formula	space group	system	experimental value	functional	remark	magnetic moment [Bohr magnetons per atom]
copper(III) fluoride	C2/m, No. 12	-	-	PBEsol+D3	-	0.5
Co₄NiRu	P6̄m2, No. 187	-	-	PBEsol+SOC	-	1.1
CrF₆Ga	P3̄, No. 147	-	-	HSE06	-	0.4
MgOPPr	R3̄m, No. 166	-	-	PBEsol	-	0.5
MnC₁₈N₅H₁₆O₄	P1̄, No. 2	-	-	r2SCAN	-	0.1
CoGe₂HfY	I4̄m2, No. 119	-	-	PBEsol	-	0.0
As₂CrPd₃	Ibam, No. 72	-	-	HSE06	-	0.4
Ti2TaV3C4	P-3m1	at 8 GPa	-	HSE06	-	0.2
Co₂FeNi₉	P4/mmm, No. 123	at 4 GPa	-	LDA	-	0.9
CCr₂Ni₂	R3̄m, No. 166	on the lattice of Cr2Rh2C	-	vdW-DF2	-	0.3
BaFeO₆SrY	F4̄3m, No. 216	-	-	PBEsol	-	0.3
Ca₂N₂Ni	I4/mmm, No. 139	+1.2% shear strain between [001] and [110]	-	HSE06	-	0.0
Co₃Y	R3̄m, No. 166	+2.4% uniaxial strain along [0001]	Co3Y (R-3m): net moment = 0.45 μB/atom (by vibrating-sample magnetometry, on a powder)	PBEsol	-	0.8
Al₃BCo₆Y₂	P6̄m2, No. 187	-	-	LDA	doubtful	0.0
Cr₅Ir	P4/mmm, No. 123	+3% biaxial strain in the (001) plane, other dimensions held	-	OFR2	doubtful	0.4
CoAg3Au3In5	P3m1	-	-	N12	-	0.1
Ag₄Co₃Cu	P2/m, No. 10	-	-	r2SCAN	-	0.7
Ge₂Ir₂Np	I4/mmm, No. 139	-	-	HISS	-	0.8
CoFe₅GeMn	P2/m, No. 10	+3% biaxial strain in the (100) plane, other dimensions held	-	HSE06	-	2.5
PdSb₂U	P4/nmm, No. 129	-	-	r2SCAN	not the ground state	0.6
FeNi4PdSb	P4/mmm	-	-	PBEsol	-	0.0
Ti2Co	I4/mmm	-	-	r2SCAN	-	0.2
Ge₂Ni₂U	I4/mmm, No. 139	+1% biaxial strain in the (100) plane	-	SCAN+rVV10	-	0.0
BrClCrFIn	Pmm2, No. 25	spins ferromagnetic	-	HSE06	-	0.8